Simulation summary

Cu4AuSc5O10 (No. 2) by hybrid DFT (HSE06) → enthalpy of formation -2.49 eV per atom
IrB2 (C2/m), (10-1) surface by r²SCAN+rVV10 → work function φ 5.19 eV
RhCuGa2 (No. 67), (111) surface by DFT (r2SCAN) → work function φ 4.48 eV
LaCrGe3 (P63/mmc) by DFT (r2SCAN) → magnetization M 0.00 Bohr magnetons per atom [expt.: saturation moment per atom = 0.25 μB (hexagonal)]
ZrNiH (No. 63) by r²SCAN+rVV10 → magnetization M 0.00 Bohr magnetons per atom
LaDySi (No. 62), (112) surface by DFT (r2SCAN) → E_surf 1.02 J/m^2
NpAu2Cd2 (C2/m) by DFT (r2SCAN) → maximum local moment m_max 3.82 μB, saturation magnetization 0.00 T, magnitude of the spin polarisation P at the Fermi energy 0.0 %, lowest energy among non-FM spin configurations, referenced to FM -154.8 meV per magnetic atom
BaAu2Ge2 (I4/mmm) by DFT-PBE → mass density 9.57 g/cc, E_compound − E_competing phases 8 meV atom⁻¹, atomisation energy per atom 3.60 eV per atom, density of states at the Fermi level 0.38 per eV per atom
GaN: GaN with 3 Be and 2 H added, and 3 Ga removed, in charge state −1, structure 605669 by PBEsol → energy relative to the starting structure -0.13 eV
α-Zr(HPO3)2 (P-3) by DFT (r2SCAN) → mean atomic volume 13.1 Å3/atom [expt.: Zr(HPO3)2 (P-3m1): volume = 12.89 Å³/atom (diffraction)]
Li2EuTe2 (No. 164) by r²SCAN+rVV10 → enthalpy of formation -1.49 eV per atom
Li2BaO2 (No. 140), (101) surface by DFT (r2SCAN) → E_surf 0.61 J/m^2